1. RuNiGe2 (space group P4/mmm): PET-OMat-S (machine-learned potential) elastic constant C44 25.81 GPa, Poisson's ratio (Hill average) 0.406, longitudinal speed of sound in a polycrystal 4.710 km/s, transverse speed of sound in a polycrystal 1.875 km/s, elastic Debye temperature 265.3 K
2. tetragonal Li4MgBi3 (space group I4/mmm): PBE density 6.085 g/cm³, mean distance to the nearest neighbour 3.163 Å, lattice constant a 6.568 Å, lattice constant c 8.589 Å, mean distance from Bi to its 12 nearest neighbours 3.203 Å, mean distance from Mg to its 12 nearest neighbours 3.203 Å
3. HfZrGe2O8 (space group I-4): HSE06@PBE calculated band gap 5.89 eV
4. monoclinic NbVO5 (space group Cm), (0 1 0) surface, 7.5 Å thick film: PBE electron affinity 4.98 eV
5. GeSSe (space group P3m1): r²SCAN+D3(BJ) formation energy -0.26 eV/atom
6. orthorhombic Ge2SiN4 (space group Imma), Al incorporated on the Si sublattice (Al_Si), 1/4 substitution: PBEsol substitution energy 1.23 eV
7. orthorhombic Ni2SiGe (space group Pmc2_1): r²SCAN+rVV10 (remark: doubtful: it includes the strain energy of another functional's geometry) formation energy -0.37 eV/atom
8. MnP-type FeP, (1 0 0) surface, 10.2 Å thick film: PET-OMat-S (machine-learned potential) (remark: not the ground state) surface energy 2.31 J/m2
9. trigonal NbWSSe3 (space group P3m1): optB88-vdW density of states within about 0.4 eV of the Fermi level 0.415 states/eV per atom
10. InGa2Al2As5 (space group Cm), neutral As vacancy (next to 1 Ga and 3 In), 30-atom cell: LAK (remark: doubtful) net spin moment of the cell 0.111 μB, largest spin moment on one atom 0.019 μB
11. HfGeO4 (space group C2/m): PBEsol formation energy -2.55 eV/atom
12. monoclinic ZrTi3Si8 (space group Cm), neutral Si monovacancy (V_Si) (site 1 of 6), 24-atom supercell, referenced to the pure elements: PBEsol formation energy 1.42 eV
13. WSeTe, neutral Se-on-Te antisite defect (Se_Te) in a sheet, supercell of 36 atoms at an in-plane biaxial strain of +1.2%: HSE06@PBE calculated widest gap near the Fermi level 1.853 eV, calculated gap between filled and empty levels 1.853 eV
14. NaHS, (100)-oriented film, approximately 11 Å thick, indexed in the unit cell of the ordered structure: LDA calculated band gap 2.76 eV
15. AlNbCSi (space group R3m), neutral Al-on-Si antisite, 28-atom cell: PBEsol density of states within about 0.4 eV of the Fermi level 0.287 states/eV per atom
16. orthorhombic IrPtGe2 (space group Pmc2_1), (0 1 0) surface, 18.8 Å thick film: PET-MAD-S 1.6 (machine-learned potential) surface energy 1.81 J/m2
17. cubic K2MoO4 (space group Fd-3m), neutral interstitial O (O_i), 28-atom simulation cell: r²SCAN largest shift of a host atom 0.740 Å
18. NiFe (space group Fmmm), Cu substituting for Ni (next to 7 Fe and 5 Ni), 25% Cu: r²SCAN density of states within about 0.4 eV of the Fermi level 0.657 states/eV per atom, spin polarisation near the Fermi level -57.93 %, net spin moment of the cell 13.06 μB, largest spin moment on one atom 2.940 μB
19. monoclinic HfZrO4 (space group P2_1), (0 0 1) surface, 15.6 Å thick film: PBE0@PBE electron affinity 0.95 eV
20. LaLiOS (space group P4/nmm), Hf substituting for La, 12.5% Hf: PBE lattice constant a 4.000 Å, lattice constant c 8.692 Å, mean distance from the doped site to its 4 nearest neighbours 2.056 Å, change in volume per atom -1.986 %
21. 1T-TaS2, two-dimensional crystal, 2L: r²SCAN+rVV10 work function 5.19 eV [observed: TaS2 (P-3m1): work function 5.2 eV]
22. hexagonal Ta2NbV3N6 (space group P-6): PET-MAD-S 1.6 (machine-learned potential) elastic constant C44 190.8 GPa, highest zone-centre vibration of the computed cell 757.5 cm⁻¹, energy of mixing from TaVN2 and NbVN2 in the P-6 structure -5.952 meV/atom, Poisson's ratio (Hill average) 0.242, longitudinal speed of sound in a polycrystal 7.878 km/s, transverse speed of sound in a polycrystal 4.595 km/s
23. cubic CaRuO3 (space group Pm-3m): PBE density of states within about 0.4 eV of the Fermi level 0.497 states/eV per atom, spin polarisation near the Fermi level -5.82 %, highest zone-centre vibration of the computed cell 738.4 cm⁻¹, largest spin moment on one atom 0.978 μB
24. tetragonal LaC2, (0 0 1) surface, 9.8 Å thick film: r²SCAN+D3(BJ) density of states within about 0.2 eV of the Fermi level 0.387 states/eV per atom